Calculated properties

r2SCAN+U predicts that Cu4ZnV2O8 in P-4 has a theoretical min. direct gap of 1.13 eV. r2SCANh predicts that ilmenite-type sodium niobium oxide in R3̄, no. 148 has a theoretical min. direct gap of 5.48 eV, a theoretical E_gap with SO coupling of 5.48 eV, a crystallographic density Dx of 4.28 g/cm3 and an energy relative to competing phases of -49 meV/atom. In the lab, NaNbO3 (Pbcm) shows a smallest direct gap of 4.45 eV (295 K, spectroscopic ellipsometry) and a band gap of 3.48 eV. In the lab, NaNbO3 (orthorhombic, Pbcm) shows a density of 4.55 g/cm³. DFT-HSE06 gives CdGa2GeAs4 in I-4 a theoretical min. direct gap of 0.49 eV. DFT-r2SCAN predicts that MgZnSi2N4 in P21 has a theoretical min. direct gap of 4.58 eV.